According to DFT-PBEsol, trigonal Cs2CuScCl6 (P-3m1) (keeping the Cs2CuAlCl6 lattice) (remark: without LO-TO splitting) has a highest Γ-point phonon frequency of 308 cm^-1. At the MACE-MPA-0 (machine-learned potential) level, monoclinic PdNi3Ge2Si2 (Pm) (remark: without LO-TO splitting) shows a highest Γ-point phonon frequency of 331 cm^-1. At the MACE-MPA-0 (machine-learned potential) level, rhombohedral ScInGa2O6 (R3) (remark: without LO-TO splitting) shows a highest Γ-point phonon frequency of 626 cm^-1. At the DFT-PBEsol level, tetragonal ordered Ga0.75Al0.25 (P4/mmm) (remark: without LO-TO splitting) shows a highest Γ-point phonon frequency of 237 cm^-1. At the PET-OMat-S (machine-learned potential) level, IrPdCo2Ge4 (Pm) (remark: without LO-TO splitting) shows a highest Γ-point phonon frequency of 274 cm^-1. When unstrained SiS2 (bulk chain structure of edge-sharing tetrahedra, Ibam) is measured, the highest zone-centre phonon is 630 cm⁻¹ (Raman). According to r²SCAN+D4, orthorhombic SiS2 (Ibam) (+2.4% biaxial strain in the (001) plane) (remark: without LO-TO splitting) has a highest Γ-point phonon frequency of 626 cm^-1. According to SevenNet-l3i5 (machine-learned potential), Li2NbBiO6 (R3) (remark: without LO-TO splitting) has a highest Γ-point phonon frequency of 687 cm^-1. At the PET-OMAD-S (machine-learned potential) level, monoclinic WSe3 (P21/c) (remark: without LO-TO splitting) shows a highest Γ-point phonon frequency of 285 cm^-1. At the PET-MAD-S 1.6 (machine-learned potential) level, rhombohedral GaAlO3 (R3c) (at 2.5 GPa) (remark: without LO-TO splitting) shows a highest Γ-point phonon frequency of 729 cm^-1. According to DFT-PBEsol, RbCaBr3 (Pm-3m) (remark: without LO-TO splitting) has a highest Γ-point phonon frequency of 215 cm^-1. Experiment gives unstrained PbTiO3 (tetragonal, P4mm) a highest zone-centre phonon of 794 cm⁻¹ (single crystal, A1(LO3) mode, Raman). At the DFT-PBEsol level, tetragonal PbTiO3 ((001) biaxial strain, ε = -2.4%) (remark: without LO-TO splitting) shows a highest Γ-point phonon frequency of 726 cm^-1. Experiment gives InN (F-43m) a highest zone-centre phonon of 457 cm⁻¹ (film, Raman scattering). At the GFN1-xTB (tight binding) level, rock-salt InN (Fm-3m) (+0.8% uniaxial strain parallel to [001]) (remark: without LO-TO splitting) shows a highest Γ-point phonon frequency of 261 cm^-1. According to DFT-r2SCAN, hcp Ag (P63/mmc) ((10-10) biaxial strain, ε = +2.4%) (remark: without LO-TO splitting) has a highest Γ-point phonon frequency of 148 cm^-1. At the DFT-PBE level, WO3 (Pm-3m) (-2% uniaxial strain along [110]) (remark: without LO-TO splitting) shows a highest Γ-point phonon frequency of 601 cm^-1. According to RPBE, CsCl-type NiAl (keeping the RuAl lattice) (remark: without LO-TO splitting) has a highest Γ-point phonon frequency of 223 cm^-1. According to PET-OMAD-S (machine-learned potential), tetragonal AlPS4 (I-4) (remark: without LO-TO splitting) has a highest Γ-point phonon frequency of 538 cm^-1.